compound, space group, system, functional, remark, result, experimental value
Br2F2LiSb, Pmn2_1, "(100) face, 5.9 Å slab", PBE0@PBE, -, theoretical band gap 3.99 eV, -
barium monosilicide, Cmcm, "(001) face, 10.4 Å slab", SCAN, doubtful: it includes the strain energy of another functional's geometry, surface energy per unit area 0.57 J m⁻², -
MnP-type platinum silicide, -, -, optB88-vdW, doubtful: it includes the strain energy of another functional's geometry, formation enthalpy -0.56 eV/atom, formation enthalpy = -120 kJ/mol (298.15 K)
platinum ditelluride, P-3m1, -, rev-vdW-DF2, -, density of states N(E) averaged over approximately EF ± 0.4 eV 0.375 states/eV per atom, -
In2TeS, -, sheet, DFT (r2SCAN), -, formation enthalpy -0.56 eV/atom, -
CNbSSc, R3m, -, DFT-PBEsol, -, density of states N(E) averaged over approximately EF ± 0.4 eV 0.366 states/eV per atom, -
orthorhombic perovskite barium titanate, -, "substitutional strontium on the barium site, 1 in every 8 substituted", r²SCANh, -, theoretical largest gap near EF 3.310 eV; theoretical gap between the highest occupied and lowest unoccupied levels 3.310 eV, "undoped BaTiO3 (tetragonal, P4mm): band gap = 3.26 eV (298 K)"
Al3PAs2, Imm2, "(010) surface, 18.0 Å film", HSE06@PBE, -, valence band maximum below the vacuum level 5.84 eV, -
AlAs2B, R3m, "(11-20) face, 9.1 Å slab", LAK, -, valence band maximum below the vacuum level 5.15 eV, -
α-lithium gallate, R-3m, "(11-20) face, 7.2 Å slab", DFT (LDA), -, EA 3.54 eV, -
zinc-blende aluminum phosphide, F-43m, "neutral aluminum vacancy, P-rich limit, 54-atom supercell", DFT-PBEsol, doubtful, defect formation energy 3.84 eV, -
Al2B3GaP6, Cm, -, DFT-PBE, -, εs 11.0, -
Cd3S2Se2Zn, P3m1, "substitutional gallium on the zinc site, 1 in every 4 substituted", DFT-PBEsol, -, ΔE_sub 0.83 eV, -
AlN3Ti2, P-1, "neutral nitrogen vacancy (site 3 of 4), 36-atom cell, chemical potentials of the pure elements", MACE-MPA-0 (machine-learned potential), -, defect formation energy 2.85 eV, -
AgBeGaS3, P-1, -, DFT (LDA), -, lattice parameter a 6.444 Å; b lattice parameter 6.458 Å; c 7.187 Å; ρ_calc 4.155 g/cc; avg. NN distance rNN 2.156 Å; minimum interatomic distance 2.028 Å, -
SeTeW, P6_3mc, "2D sheet, 3-layer", DFT (LDA), -, theoretical minimum vertical band gap 0.165 eV, -